PET-OMat-S (machine-learned potential) gives AlVO3 (Pm-3m) a longitudinal speed of sound in a polycrystal of 8.507 km/s, a transverse speed of sound in a polycrystal of 4.577 km/s and an elastic Debye temperature of 714.5 K.
GGA-PBE predicts that Ba3SiS (Pm-3m) (remark: doubtful) has a longitudinal speed of sound in a polycrystal of 3.610 km/s, a transverse speed of sound in a polycrystal of 2.055 km/s and an elastic Debye temperature of 194.6 K.
GGA-PBE predicts that PdS (P63mc) has a longitudinal speed of sound in a polycrystal of 3.939 km/s, a transverse speed of sound in a polycrystal of 1.105 km/s and an elastic Debye temperature of 139.3 K.
PET-OMAD-S (machine-learned potential) gives LiRhAl2 (Fm-3m) a longitudinal speed of sound in a polycrystal of 6.113 km/s, a transverse speed of sound in a polycrystal of 3.306 km/s and an elastic Debye temperature of 463.1 K.
In the lab, unstrained TiN (rock-salt (B1), Fm-3m) shows a Debye temperature of 636 K. MACE-MPA-0 (machine-learned potential) gives TiN (Fm-3m) (using the ZrN cell parameters) a longitudinal speed of sound in a polycrystal of 6.469 km/s, a transverse speed of sound in a polycrystal of 3.849 km/s and an elastic Debye temperature of 550.4 K.
In experiments on unstrained CdSe (P63mc), the longitudinal speed of sound is 3.86 km/s (single crystal, 300 K, piezoelectrically active mode), the transverse speed of sound is 1.54 km/s (single crystal, 300 K, piezoelectrically active shear mode) and the Debye temperature is 180 K. MACE-MPA-0 (machine-learned potential) gives zinc-blende CdSe (F-43m) (using the HgSe cell parameters) a longitudinal speed of sound in a polycrystal of 3.211 km/s, a transverse speed of sound in a polycrystal of 1.609 km/s and an elastic Debye temperature of 170.8 K.
LDA gives YPb3 (Pm-3m) a longitudinal speed of sound in a polycrystal of 2.695 km/s, a transverse speed of sound in a polycrystal of 1.129 km/s and an elastic Debye temperature of 127.6 K.
LDA gives CaGe2 (I4/mmm) a longitudinal speed of sound in a polycrystal of 4.152 km/s, a transverse speed of sound in a polycrystal of 2.016 km/s and an elastic Debye temperature of 245.1 K.
MACE-MPA-0 (machine-learned potential) predicts that vacancy-ordered double perovskite Cs2HfCl6 has a longitudinal speed of sound in a polycrystal of 1.807 km/s, a transverse speed of sound in a polycrystal of 1.034 km/s and an elastic Debye temperature of 104.7 K.
Experiment gives ZrC (Fm-3m) a longitudinal speed of sound of 8.24 km/s (298 K) and a Debye temperature of 617 K (NaCl type, 298 K, diffraction, X-ray Debye-Waller factors). MACE-MPA-0 (machine-learned potential) predicts that rock-salt ZrC has a longitudinal speed of sound in a polycrystal of 9.022 km/s, a transverse speed of sound in a polycrystal of 5.383 km/s and an elastic Debye temperature of 750.2 K.
Experiment gives SrSi2 (P4132) a Debye temperature of 380 K (polycrystal, from elastic constants, quoted from Hashimoto et al.). r²SCAN predicts that cubic SrSi2 has a longitudinal speed of sound in a polycrystal of 5.687 km/s, a transverse speed of sound in a polycrystal of 3.214 km/s and an elastic Debye temperature of 372.3 K.
PET-OMat-S (machine-learned potential) gives C15 CaPt2 (Fd-3m) a longitudinal speed of sound in a polycrystal of 3.964 km/s, a transverse speed of sound in a polycrystal of 2.053 km/s and an elastic Debye temperature of 256.1 K.
In the lab, ScN (Fm-3m) shows a Debye temperature of 721 K. SevenNet-0 (machine-learned potential) gives rock-salt ScN a longitudinal speed of sound in a polycrystal of 8.560 km/s, a transverse speed of sound in a polycrystal of 4.848 km/s and an elastic Debye temperature of 711.5 K.
GGA-PBEsol predicts that pyrochlore Lu2Hf2O7 (Fd-3m) has a longitudinal speed of sound in a polycrystal of 5.624 km/s, a transverse speed of sound in a polycrystal of 3.144 km/s and an elastic Debye temperature of 448.9 K.
MACE-MPA-0 (machine-learned potential) predicts that TiNbRu2 (Fm-3m) has a longitudinal speed of sound in a polycrystal of 5.340 km/s, a transverse speed of sound in a polycrystal of 2.267 km/s and an elastic Debye temperature of 307.5 K.
Measurements on unstrained GaSb (zincblende, F-43m) find a Debye temperature of 269 K (calorimetric, low-temperature limit). PET-MAD-S 1.6 (machine-learned potential) gives GaSb (F-43m) (using the InSb cell parameters) a longitudinal speed of sound in a polycrystal of 3.567 km/s, a transverse speed of sound in a polycrystal of 2.359 km/s and an elastic Debye temperature of 235.0 K.